Li2Hg3PbBi4 in P4/mmm by DFT (r2SCAN) → volume per atom 26.9 Å³ per atom
stannite-type Cu₂HgGeS₄ by DFT (r2SCAN) → total (electronic + ionic) dielectric constant 15.4
tetragonal Rb₂AlF₅ in P4/mmm by DFT (r2SCAN) → formation enthalpy -3.52 eV per atom
monoclinic Cu₂IrO₃ in C2/m by DFT (r2SCAN) → largest local moment 0.74 μB, Js 0.16 T, absolute value of the spin polarization at EF 87 %, energy of the lowest non-ferromagnetic order relative to the ferromagnetic state 17 meV per magnetic atom
tetragonal Hf₂MoGe₂ in P4/mbm by DFT (r2SCAN) → volume per atom 17.3 Å³ per atom
rhombohedral CsNa₂Cu₃As₂ in R3̄m by r2SCAN+rVV10 with independent particles and HSE06's gap, where absorption reaches 1 per μm → absorption onset (α = 1 μm⁻¹) 1.05 eV
RbK4Bi2 in R-3m by r2SCAN+rVV10 → ν_NQR of the highest-frequency ²⁰⁹Bi line 169.52 MHz
orthorhombic Y₂CoTe₆ in Amm2 by r2SCAN+rVV10 → net magnetization 0.00 μB per atom
triclinic RbSb(CO₃)F₂ in P1 by DFT (r2SCAN) → formation enthalpy -2.00 eV per atom
GaAlCl4 in Pnna by r2SCAN+rVV10 → formation enthalpy -1.52 eV per atom
tetragonal NiMn₄S₅ in I4/m by r2SCAN+rVV10, averaged at 300 K → direction-averaged hole mass 0.44 m0
TaC in P63/mmc by DFT (r2SCAN) → volume per atom 11.1 Å³ per atom; vs expt.: TaC (Fm-3m): volume = 11.04 Å³/atom (diffraction)
NaTi2SbO6 in R3 by r2SCAN, an upper bound → energy gain from the polar distortion 86.4 meV per atom, polarisation reversal barrier 86.4 meV per atom
tetragonal Zn₄N₂Te in I4̄ by DFT (r2SCAN) → calculated EP at the smallest direct gap 4.77 eV, calculated optical absorption edge minus bandgap 0.29 eV
cubic LiTi₃N₄ in Pm3̄m by DFT (r2SCAN) → volume per atom 9.1 Å³ per atom
monoclinic BeTiO₃ in C2/m by DFT (r2SCAN) → formation enthalpy -3.11 eV per atom